compound  symmetry  case  method  remark  result  measured
Sc2O2Se  P-3m1  -  r2SCAN  without LO-TO splitting  maximum zone-center phonon frequency (no LO-TO splitting) 511 cm-1  -
ordered HgSe<sub>0.25</sub>Te<sub>0.75</sub>  Amm2  -  PBEsol  -  G<sub>H</sub> 13.74 GPa; VRH-averaged elastic modulus E 37.32 GPa; VRH Poisson's ratio 0.358; longitudinal sound velocity v<sub>l</sub> (polycrystalline) 2.797 km/s; transverse wave speed c<sub>T</sub> in a polycrystalline solid 1.316 km/s; Θ<sub>D</sub> (elastic) 137.4 K  -
NaPS2  C2/c  -  TASK  doubtful  effective mass of electrons 0.81 mₑ  -
NiSi  C2/m  -  r2SCAN  -  crystal density 5.821 g/cm3; average nearest-neighbor distance 2.270 angstrom; a-axis length 6.326 angstrom; cell length b 3.868 angstrom; unit cell dimension c 4.501 angstrom; β angle of the conventional unit cell 115.9 degrees  NiSi (B31 (MnP type), Pnma): density 5.86 g/cm³
wurtzite AlN  -  +0.75% shear strain between [0001] and [1-100]  PBEsol  without LO-TO splitting  maximum zone-center phonon frequency (no LO-TO splitting) 715 cm-1  AlN (F-43m): highest zone-centre phonon 646 cm⁻¹ (film, infrared spectroscopic ellipsometry)
ordered Ga<sub>0.75</sub>Al<sub>0.25</sub>N  I-42m  -4.5% uniaxial strain along [001]  PBEsol  -  lowest Γ-point phonon frequency excluding acoustic modes (imaginary reported as negative) 207.2 cm-1  -
HfRuI<sub>6</sub>  P-31m  -  rVV10  -  G<sub>H</sub> 9.78 GPa; VRH-averaged elastic modulus E 24.65 GPa; C11 28.33 GPa; C12 7.89 GPa; C13 10.21 GPa  -
Pb2MnO3  Immm  -  HSE06  not the ground state  density of states N(E) averaged over approximately E<sub>F</sub> ± 0.2 eV 0.124 states/eV per atom; spin polarization ratio near the Fermi energy 12.57 %; largest on-site spin moment 3.460 Bohr magnetons  -
Be<sub>2</sub>Zn<sub>2</sub>TeSe<sub>3</sub>  C2  -  HLE16  -  effective mass of electrons 0.24 mₑ  -
CaMg<sub>2</sub>SeS<sub>2</sub>  Immm  -  HSE06  doubtful: it includes the strain energy of another functional's geometry  excess enthalpy over a mechanical mixture of Immm CaMg<sub>2</sub>S<sub>3</sub> and Immm CaMg<sub>2</sub>Se<sub>3</sub> 10.23 meV per atom  -
ordered CaAs<sub>0.25</sub>P<sub>2.75</sub>  P1  -  r2SCAN  -  effective mass of electrons 0.51 mₑ  -
BaCaGe<sub>4</sub>Se<sub>10</sub>  P1  -  TM  -  effective mass of electrons 0.40 mₑ  -
ZrRhPdAl  I-4m2  -  r2SCAN  -  a-axis length 4.174 angstrom; unit cell dimension c 7.335 angstrom; crystal density 8.511 g/cm3; average nearest-neighbor distance 2.778 angstrom  -
SrSc<sub>2</sub>In<sub>3</sub>  P4/mmm  on the lattice of CaSc2In3  HISS  -  calculated band gap 0.00 eV  -
Cs3RbBr4  Cmmm  +3% uniaxial strain along [001], other dimensions held  r2SCAN  without LO-TO splitting  maximum zone-center phonon frequency (no LO-TO splitting) 85 cm-1  -
BeZnIBr3  P1  -  rVV10  -  formation energy -1.08 eV atom⁻¹  -
In2Ga3Al2As7  R3m  -  HISS  -  calculated lowest direct band-gap energy E<sub>dir</sub> 1.171 eV  -
TaMnIrNi  Pmmm  on the lattice of VMnIrNi  LDA  -  net magnetic moment μ 0.34 μB per atom  -
SrLaAg2Sb2  P-3m1  -  LDA  -  formation energy -0.78 eV atom⁻¹  -
TiSi<sub>2</sub>C<sub>3</sub>  P3m1  -  SCAN  doubtful  effective mass of electrons 1.14 mₑ  -
LaIr2B2  Fddd  -  r2SCAN  -  formation energy -0.85 eV atom⁻¹  -
Ba<sub>3</sub>SeO<sub>6</sub>  R-3  -  PBE0  -  calculated band gap 5.62 eV  -
ScMnAsO  P4/nmm  -0.5% biaxial strain in the (001) plane  HSE06  doubtful; without LO-TO splitting  maximum zone-center phonon frequency (no LO-TO splitting) 499 cm-1  -
Hf2Si  I4/mcm  -1.2% biaxial strain in the (001) plane  BEEF-vdW  -  density of states N(E) averaged over approximately E<sub>F</sub> ± 0.2 eV 0.436 states/eV per atom; strain energy per atom 5.529 meV per atom; mean in-plane stress (negative in compression) -3.858 GPa  -